Computed values

| Crystal | Symmetry | Case | Method | Remark | Result | lab value |
|---|---|---|---|---|---|---|
| Pd8SbSe2 | C2/m | (100) surface, 13.9 Å film | r2SCAN+SOC | doubtful: it includes the strain energy of another functional's geometry | surface energy 0.59 J m-2 | - |
| kyanite (Al2SiO5) | #2 | ruthenium atom occupying an aluminum lattice site (Ru(Al)) (site 1 of 4), 1/8 substitution | r2SCAN | - | total spin magnetic moment of the cell 1 μB; largest on-site spin moment 0.699 μB | - |
| MnRuBiP3 | #6 | - | vdW-DF-cx | doubtful: it includes the strain energy of another functional's geometry | ΔE_mix vs. P2/m MnRuP4 and P2/m MnRuBi4 158.1 meV atom⁻¹ | - |
| CsAsF4 (cesium tetrafluoroarsenite) | #5 | - | SevenNet-l3i5 (machine-learned potential) | - | cell volume per atom 22.5 A^3/atom | CsAsF4 (P21): volume = 21.10 Å³/atom (diffraction) |
| BaSrCaLaTe4 | #10 | - | r2SCAN | - | electronic DOS in a window of about ±0.4 eV centered on the Fermi energy 0.384 states/eV per atom; GH 23.16 GPa; Hill-averaged Young's modulus 58.20 GPa; ΔE_mix vs. P2/m Ba2CaLaTe4 and P2/m Sr2CaLaTe4 5.791 meV atom⁻¹; Poisson's ratio from the Hill-averaged bulk and shear moduli 0.257; polycrystalline longitudinal elastic wave velocity vl 3.693 km/s | - |
| Pt6Ge3Si | #38 | (010) facet, thickness t = 7.0 Å | r2SCAN | - | surface energy 1.20 J m-2 | - |
| MgSnO2 | #25 | 2D slab, 2-layer | HSE06 | - | calculated E_gap 2.25 eV | - |
| WPd3 | #69 | - | PBEsol | - | cell volume per atom 14.5 A^3/atom | - |
| Ir4Co | #87 | (110) facet, thickness t = 8.4 Å | r2SCAN | doubtful: it includes the strain energy of another functional's geometry | surface energy 3.21 J m-2 | - |
| La3Pt4Ga4 | #71 | - | PET-MAD-S 1.6 (machine-learned potential) | - | enthalpy of formation -1.07 eV per atom | - |
| V6Pd3Ni2Ag | #12 | - | r2SCAN | - | compression modulus 206 GPa | - |
| YPd2Ga | Pnma | - | r2SCAN+SOC | - | electronic DOS in a window of about ±0.4 eV centered on the Fermi energy 0.484 states/eV per atom | - |